compound & space group & system & lab value & theory & remark & volume per atom [A^3/atom] \\
\hline
CsYTi₂O₆ & P4/mmm & at 5 gigapascals & - & MACE-MPA-0 (machine-learned potential) & - & 12.1 \\
ordered YAl₂.₅In₀.₅ & I4/mmm & - & - & r2SCAN+SOC & - & 20.0 \\
Hf₃Mo₃C₂N₄ & P3̄m1 & - & - & r2SCAN & - & 11.4 \\
Zr₂WMoS₈ & Pm & - & - & GFN1-xTB (tight binding) & doubtful: it relaxed to a cell whose proportions differ from the given one's by over 8% & 19.1 \\
GaB₃N₂As₂ & Pmm2 & - & - & LDA & - & 13.2 \\
monoclinic TiO & C2/m & -1% biaxial strain in the (001) plane & unstrained TiO (C2/m): volume = 10.80 Å³/atom (diffraction) & PET-MAD-S 1.6 (machine-learned potential) & - & 10.5 \\
ordered PtS₀.₇₅Se₁.₂₅ & P3m1 & - & - & rev-vdW-DF2 & - & 19.6 \\
TaSi2C3 & P3m1 & -0.8% biaxial strain in the (0001) plane & - & r2SCAN & - & 11.5 \\
InBP₂ & R3m & - & - & PET-OMAD-S (machine-learned potential) & - & 17.8 \\
Ti₃SiSe₈ & C2/m & - & - & GFN1-xTB (tight binding) & - & 18.9 \\
Cd₂Re₂O₇ & Fd3̄m & - & volume = 12.13 Å³/atom (diffraction) & PET-OMat-S (machine-learned potential) & - & 12.7 \\
paraguanajuatite (dibismuth triselenide) & - & - & volume = 28.38 Å³/atom (diffraction) & optB88-vdW & - & 29.5 \\
Zr₃Si₃P₈ & P6̄ & at 20 gigapascals & - & PBEsol & - & 14.6 \\
SrPbSiGeO₆ & Pmmm & +1.5% isotropic strain within the (001) plane & - & PBE+D3(BJ) & - & 11.2 \\
Ni₆GaBi & Pmm2 & +4.5% isotropic strain within the (010) plane & - & PET-OMat-S (machine-learned potential) & - & 13.3 \\
MnSnTa₂O₈ & C2/m & AFM stacking of FM (001) layers & - & PBEsol & - & 14.4 \\